Simulation summary

1. CdMnCl4 (space group P2/m), sheet, 1 layer: r2SCAN+rVV10 CBM depth below vacuum 3.82 eV
2. fluorite CdF₂, (1 1 0) surface plane, thickness t = 5.6 Å: LDA CBM depth below vacuum 4.63 eV; vs experiment: CdF2 (fluorite, Fm-3m): electron affinity = 4 eV (single crystal, photoemission yield)
3. LaPt₃Si (space group Pm), neutral Si vacancy, 30-atom cell, chemical potentials of the pure elements: PBE (remark: doubtful: it includes the strain energy of another functional's geometry) formation enthalpy 2.25 eV
4. RuCuAl4 (space group I422), (100) surface, 11.9 Å film: PBEsol surface energy γ 1.84 J/m^2
5. fluorite-type Cl₂Sr, (1 1 0) surface plane, thickness t = 17.1 Å: HSE06@PBE computed min. direct gap 5.854 eV; vs experiment: bulk Cl2Sr (Fm-3m): band gap = 7.5 eV (Cl K and L2)
6. ordered Sc₀.₅Al₀.₅N (space group Cm): PBEsol average bond length from Al to its 4 closest atoms 1.914 Å, average bond length from Sc to its 4 closest atoms 2.113 Å
7. Al₂Ga₂In₄S₃Se₅ (space group Pm): r2SCAN+rVV10 computed bandgap 1.39 eV
8. β-BFe, (0 1 0) surface plane, thickness t = 4.4 Å: r2SCAN (remark: doubtful: it includes the strain energy of another functional's geometry) surface energy γ 2.99 J/m^2
9. CoRh (space group P4/mmm): LDA density of states N(E) averaged over approximately EF ± 0.2 eV 1.323 states/eV per atom, spin polarization around the Fermi energy -24.35 %, highest spin magnetic moment among all atomic sites 1.663 μB
10. NiPt (space group P6̄m2), (112̄0) surface plane, thickness t = 9.4 Å: r2SCAN net magnetic moment μ 0.61 μB per atom
11. Cd₂Ni₃Sn₂ (space group C2/m): PBE density of states N(E) averaged over approximately EF ± 0.4 eV 0.606 states/eV per atom
12. Ni₂Pt₄Si₃ (space group Amm2): MACE-MPA-0 (machine-learned potential) Debye temperature from elastic wave velocities 232.7 K